First-principles data

When the ordered Sn0.75Ge0.25 (11-20) surface (P3m1) (slab thickness 9.1 Å, H-passivated) is calculated with PBE, the electron affinity is 4.1 eV.
When the Cu2 Ge2 La1 (100) surface (I4/mmm) (film 8.4 angstroms in thickness) is calculated with PBEsol, the E_vac − EF is 4.0 eV.
When Cd substituting for Sn (3-fold site) in Sn4As3 (R-3m) (1 in 16) is calculated with r2SCAN (remark: doubtful: the average over energy may be far from the value at the Fermi level itself, and can even change the other way), the DOS within ~0.4 eV of EF is 0.333 states/eV per atom.
We ran PBEsol on the (11-20) surface of SnSiGe2 (R3m) (8.2 Å film, hydrogen-capped) and found that its IP is 4.5 eV.
We ran optB88-vdW on the Ag2 Cd1 (110) surface (Immm) (film 9.8 angstroms in thickness) and found that its DOS within ~0.2 eV of EF is 0.343 states/eV per atom.
We ran LDA on Ta substituting for Ti in HfZrTi2Si8 (Cm) (1 in 4) and found that its DOS within ~0.4 eV of EF is 0.338 states/eV per atom.
We ran PBE on the Ge1 Se1 Sn2 Te2 (11-20) surface (P3m1) (film 6.5 angstroms in thickness) and found that its surface energy σ is 0.3 J m⁻².
When a neutral Nb-on-Zr antisite in ZrNbO4 (P-4m2) (24-atom cell) is calculated with PBE (remark: doubtful), the DOS within ~0.4 eV of EF is 0.663 states/eV per atom.
We ran PBE on ordered LiTa0.5Nb0.5O3 (R-3) and found that its compression modulus is 143 GPa.
When the Ge2 N2 O1 (010) surface (Cmc21) (film 11.6 angstroms in thickness) is calculated with PBE+D3, the electron affinity is 4.7 eV.
When the molybdenum tetraboride (110) surface (Immm) (film 15.2 angstroms in thickness) is calculated with PBEsol, the surface energy σ is 2.3 J m⁻².
When a sheet of HfSn2Te3S2Se is calculated with r2SCAN (remark: doubtful: it includes the strain energy of another functional's geometry), the ΔE_mix vs. isostructural 2D HfSn2S5Se and 2D HfSn2Te5Se is 23.32 meV/atom.
When the Li2 Mo1 O4 V1 (010) surface (C2/m) (film 5.5 angstroms in thickness) is calculated with PBEsol, the mean nearest-neighbour distance is 1.921 Å, the film thickness t from the outermost nuclear positions is 4.239 Å and the shortest interatomic contact is 1.851 Å.
When a neutral vacant Si site in C3 Ge1 Si4 (P-43m) (relative to the pure elements, supercell of 32 atoms) is calculated with MACE-MPA-0 (machine-learned potential), the energy of formation is 0.7 eV.
When Mg2 O4 Sn1 Zn1 (Cmmm) is calculated with r2SCAN (remark: doubtful: the gap is so narrow that the bands may be inverted), the hole conductivity effective mass (directional harmonic mean) is 0.448 m_0.
When a neutral Se antisite on the Te site in a sheet of ordered In0.5Ga0.5Se0.5Te0.5 (periodic cell with 36 atoms) is calculated with PBE0@PBE (remark: doubtful), the electron affinity is 3.6 eV.
When the (100) surface of stishovite (SiO2) (P42/mnm) (16.9 Å film) is calculated with PBE0@PBE, the calculated direct gap Eg,dir is 7.272 eV. Measurements on bulk SiO2 (P42/mnm) find an optical gap of 8.75 eV (single crystal, 290 K, optical absorption threshold).
When ordered Ta1.5Nb0.5WC3 (P-62m) is calculated with PBEsol, the enthalpy of formation is -0.2 eV/atom.
When O4 Ti1 V1 (I-4m2) is calculated with LDA (remark: doubtful: it includes the strain energy of another functional's geometry), the enthalpy of formation is -3.0 eV/atom.
When K substituting for Rb (site 2 of 3) in Rb3CuO2 (P21/c) (1 in 12) is calculated with PBE (remark: doubtful: it includes the strain energy of another functional's geometry), the substitutional energy is -0.1 eV.
We ran LDA on the (010) surface of SnGe2Se3 (Cm) (4.0 Å film) and found that its calculated direct gap Eg,dir is 1.370 eV.
We ran PET-OMat-S+D3(BJ) (machine-learned potential) on InGaSSe (P3m1) and found that its V/N is 25 Å³ per atom.
We ran PBE on orthorhombic nickel germanide (Pnma) and found that its DOS within ~0.2 eV of EF is 0.297 states/eV per atom.
We ran PBEsol on the Ru2 Ti1 (001) surface (I41/amd) (film 11.7 angstroms in thickness) and found that its mean nearest-neighbour distance is 2.618 Å, its film thickness t from the outermost nuclear positions is 9.737 Å and its shortest interatomic contact is 2.573 Å.